Simulation summary

Compound, Symmetry, Case, Method, Remark, Result, observed
Fe2S3N, "C2/m, no. 12", "ordered, space group C2/m, 0% unlike pairs", DFT-HSE06, doubtful: it includes the strain energy of another functional's geometry, formation energy from the elements -0.03 eV per atom, -
HfTaAg, P4/nmm, -, DFT-r2SCAN, -, length of lattice vector a 3.412 Å; c lattice constant 9.697 Å; ρ 13.74 g/cm3; mean distance to the closest neighbouring atom 2.865 Å, -
InGa4P4Sb, Cm, -, DFT-HSE06, -, "calculated direct gap E_g,dir 1.471 eV", -
ScAl2B5N8, "P3m1, no. 156", -, rVV10, -, formation energy from the elements -0.47 eV per atom, -
Sr2LuAsO6, C2/m, -, DFT-PBEsol, -, formation energy from the elements -2.73 eV per atom, -
PtPd2Cu9, "I4/mmm, no. 139", "ordered, space group I4/mmm, 67% unlike pairs", DFT-PBEsol, -, formation energy from the elements -0.11 eV per atom, -
TlSbF6, R-3, on the lattice of TlUF6, DFT-PBEsol, -, mean distance to the closest neighbouring atom 2.046 Å; mean distance d_avg of the 6 nearest atoms from the Sb site 1.912 Å, -
CuAg6, "R-3m, no. 166", 10 GPa, DFT-r2SCAN, -, length of lattice vector a 4.436 Å; c lattice constant 19.00 Å; ρ 10.93 g/cm3; mean distance to the closest neighbouring atom 2.664 Å; mean distance d_avg of the 8 nearest atoms from the Cu site 2.692 Å, -
HfCoGa2, "Cmcm, no. 63", -, r2SCAN+rVV10, -, calculated band-gap energy 0.00 eV, -
Na3SbTe4, "Cmmm, no. 65", -, PET-MAD-S 1.6 (machine-learned potential), doubtful: it relaxed to a cell whose proportions differ from the given one's by over 8%, K_0 32 GPa, -
TaZrAl4, "F-43m, no. 216", -, DFT-HSE06, -, calculated band-gap energy 0.00 eV, -
Pt4Ni3Sn, I4/mmm, spins alternating (110) planes, DFT-PBEsol, -, N(E) within ~0.4 eV of E_F 1.323 states/eV per atom; largest on-site spin moment 0.390 Bohr magnetons; total energy relative to the FM-initialised calculation 16.36 meV per Ni atom, -
ordered TaGa0.75Al0.25, "Pmm2, no. 25", -, MS-B86bl, -, atomic volume 16.3 Å3/atom, -
CF4 phase II, -, 8 GPa, HSE06+D3, doubtful: two programs disagree under rVV10, length of lattice vector a 7.749 Å; ΔV/V_0 -28.94 %, "CF4 (C2/c): a = 8.435, b = 4.32, c = 8.48 Å (diffraction, on the paper's own axes)"
GaAs5Se6Te3, "P3m1, no. 156", "(0001)-plane biaxial strain: +3%, cell clamped out of plane", evGW0@r2SCAN, -, calculated band-gap energy 0.64 eV, -
NaLiNb2Te4, P-3m1, -, DFT-PBEsol, -, atomic volume 23.4 Å3/atom, -
ordered Si2Se2.5S0.5, "C2/m, no. 12", -, MACE-MPA-0 (machine-learned potential), doubtful: it relaxed to a cell whose proportions differ from the given one's by over 8%, minimum optical phonon frequency ω_min at the Γ point (imaginary modes negative) -135.6 1/cm, -
Nb5Se3S, "Cm, no. 8", -, DFT (LDA), -, N(E) within ~0.2 eV of E_F 0.552 states/eV per atom, -
C28H18N2O2, "P21/c, no. 14", 6 GPa, r2SCAN+D3(BJ), -, length of lattice vector a 20.69 Å; lattice parameter b 6.091 Å; c lattice constant 5.956 Å; ρ 1.834 g/cm3; mean distance to the closest neighbouring atom 1.144 Å; shortest H nearest-neighbour distance 1.012 Å, "C28H18N2O2 (P21/c): a = 21.28, b = 7.011, c = 6.54 Å (single crystal, 271 K, single-crystal X-ray diffraction, on the paper's own axes)"
LiBa2O6Br, Fm-3m, -, MACE-MPA-0 (machine-learned potential), -, K_0 84 GPa, -
scheelite-type NaO4I, -, -1% biaxial strain parallel to (001), HSE06@PBE, -, calculated band-gap energy 3.93 eV, -
SrSn2Te3, "P-3m1, no. 164", -, OFR2, -, formation energy from the elements -0.76 eV per atom, -
Li4OBr2, "I4/mmm, no. 139", +2% biaxial strain parallel to (110), PET-OMat-S (machine-learned potential), -, atomic volume 15.8 Å3/atom, -
MgTaCo4Ga2, "P4/mmm, no. 123", -, DFT-PBEsol, -, atomic volume 12.3 Å3/atom, -